[r²SCAN] Zn2PdPt3Y2 (P3m1): density ρ = 11.20 g/cm³, nearest-neighbor distance averaged over all atoms = 2.697 Å, cell parameter a = 4.364 Å, lattice parameter c = 8.993 Å, average distance from the Zn site to its 6 nearest neighbors = 2.627 Å
[SevenNet-l3i5 (machine-learned potential)] Cd7Ir3 (Im-3m) (remark: without LO-TO splitting): highest-frequency Γ mode without LO–TO splitting = 226 cm⁻¹
[r²SCAN] ZrPt6Pd2 (Imm2): N(E) within ~0.2 eV of EF = 0.852 states/eV per atom
[AM05] B2Al2NP3 (P3m1): N(E) within ~0.2 eV of EF = 0.084 states/eV per atom
[WC] Ag4Mg2Ca (I4/mmm), at the lattice parameters of BaMg2Ag4: reflectance at 589 nm = 80.83 %, n at 589 nm = 0.894, imaginary refractive index (589 nm) = 3.882, n at 193 nm = 0.683, imaginary refractive index (193 nm) = 1.283
[HSE06] BaSb3 (P2_1/c): theoretical band gap Eg = 0.9 eV
[MACE-MPA-0 (machine-learned potential)] PdCaGe (P2_1/c), at the lattice parameters of CaPdSi: arithmetic mean of the Voigt and Reuss shear moduli = 30.88 GPa, Hill-averaged Young's modulus = 81.76 GPa, Hill-averaged Poisson ratio = 0.324, longitudinal wave velocity of the polycrystalline aggregate = 4.404 km s⁻¹, S-wave velocity of the polycrystalline material = 2.248 km s⁻¹, Debye temperature from elastic constants = 277.0 K
[MACE-MPA-0 (machine-learned potential)] SnMg2K2Rb2Si (Amm2): bulk modulus = 12 GPa
[HSE06] Au2RbPSe4 (I222), (001) in-plane biaxial strain of +2.25%, no out-of-plane cell relaxation: nearest-neighbor distance averaged over all atoms = 2.472 Å, minimum distance from Se to its nearest neighbors = 2.240 Å
[PBEsol] Pd3Sr2Sb4 (P-4m2): N(E) within ~0.2 eV of EF = 0.396 states/eV per atom
[LDA] gallium monoxide (P4_12_12): volume = 16 Å³ per atom
[WC] HgPbSe2 (P3m1): directional harmonic mean hole mass ⟨1/mh*⟩⁻¹ = 0.587 m₀
[PET-OMat-S (machine-learned potential)] TiMoP2 (P63/mmc) (remark: without LO-TO splitting): highest-frequency Γ mode without LO–TO splitting = 419 cm⁻¹
[PBEsol+DMFT] NbTa3O5 (Cm), at the lattice parameters of Ta3NbN5: largest paramagnetic-state d-shell local moment at long times = 0.075 μ_B, largest unscreened (instantaneous) d-shell local moment = 1.536 μ_B, QP mass enhancement = 1.022
[WC] ZrTiSiGe (Pmmm): theoretical band gap Eg = 0.0 eV
[HSE06] Fe3MnTe4 (P-42m): magnetic moment per atom = 0.1 Bohr magnetons per atom
[PBEsol] calcium tetraborate (Cmcm), (001) in-plane biaxial strain of +3.6%, no out-of-plane cell relaxation: directional harmonic mean hole mass ⟨1/mh*⟩⁻¹ = 2.794 m₀, energy difference ΔE with respect to the unstrained lattice = 27.89 meV per atom, mean biaxial stress (tension positive) = 13.84 GPa
[HSE06] Ca4N2Se (Cmcm), P = 15 GPa: cell parameter a = 3.544 Å, cell parameter along the b axis = 11.59 Å, lattice parameter c = 11.52 Å, density ρ = 3.753 g/cm³, nearest-neighbor distance averaged over all atoms = 2.366 Å, minimum distance from N to its nearest neighbors = 2.260 Å
[WC] Al6NiCu3Co2 (Pm), +1.5% [001] uniaxial strain: N(E) within ~0.4 eV of EF = 0.382 states/eV per atom
[HSE06] orthorhombic zinc germanium nitride (Pna2_1), +1% [001] uniaxial strain: theoretical lowest direct band-gap energy E_dir = 3.171 eV [expt.: unstrained ZnGeN2 (Pna21): band gap = 3.3 eV (approximate value)]
[PBEsol] ZnBa3N2O (P4/mmm): theoretical band gap Eg = 0.3 eV
[PBEsol] AgKC2N2 (R-3m), -1% [1-100] uniaxial strain (remark: doubtful): me* = 0.81 m₀
[WC] PtCoSi4 (P4/mmm): N(E) within ~0.2 eV of EF = 0.208 states/eV per atom
[rev-vdW-DF2] Ge3Bi2Se6 (R3m), P = 0.5 GPa: N(E) within ~0.4 eV of EF = 0.213 states/eV per atom
[r²SCAN] Pd2USi2 (I4/mmm): N(E) within ~0.4 eV of EF = 0.898 states/eV per atom, largest single-site spin moment (m_max) = 2.316 μ_B [expt.: ordered moment = 2.3 μB (for U)]
[r²SCAN] LiPt8 (I4/mmm): bulk modulus = 242 GPa
[MACE-MPA-0 (machine-learned potential)] Al3Cu3Ni (R3m): elastic stiffness constant C44 = 46.92 GPa, Hill-averaged Poisson ratio = 0.336, longitudinal wave velocity of the polycrystalline aggregate = 5.467 km s⁻¹, S-wave velocity of the polycrystalline material = 2.720 km s⁻¹, Debye temperature from elastic constants = 383.3 K
[PBEsol] BiMn2Na3O6 (C2): me* = 1.62 m₀
[PBEsol+D3(BJ)] InAg (Pm-3m) (remark: doubtful: it includes the strain energy of another functional's geometry): E − E(P4mm) = 18.81 meV per atom
[rVV10] IrC4N2H4Br2 (Cmmm): bulk modulus = 36 GPa
[r²SCAN] triniobium aluminide (P4/mmm): volume = 17 Å³ per atom
[r²SCAN] Pt2RhRu5 (P3m1): N(E) within ~0.2 eV of EF = 0.999 states/eV per atom